formula  symmetry  system  theory  volume [Å^3/atom]  measured
trigonal VSe₂ (vanadium diselenide)  P3̄m1  under 3 GPa pressure  rev-vdW-DF2  18  -
tetragonal Ga₂NSb  P4̄m2  -  DFT (PBE)  20  -
tetragonal InPt₂YP  P4/nmm  -  DFT (PBEsol)  19  -
rhombohedral ZrLa₄Si₂O₁₂  R3̄  -  SevenNet-l3i5+D3(BJ) (machine-learned potential)  12  -
hexagonal Li₈SnO₆ (octalithium stannate)  P6₃cm  -  MACE-MPA-0+D3(BJ) (machine-learned potential)  10  Li8SnO6 (R-3): volume 8.77 Å³/atom (diffraction)
orthorhombic Re₃VP₄  Pmm2  -  DFT (PBE)  14  -
rhombohedral RbCs₃ClI₃  R3̄m  +2% isotropic strain within the (101̄0) plane  MACE-MPA-0 (machine-learned potential)  48  -
ZrWMo2Se2Te6  Pm  at 8 GPa  r2SCAN+rVV10  22  -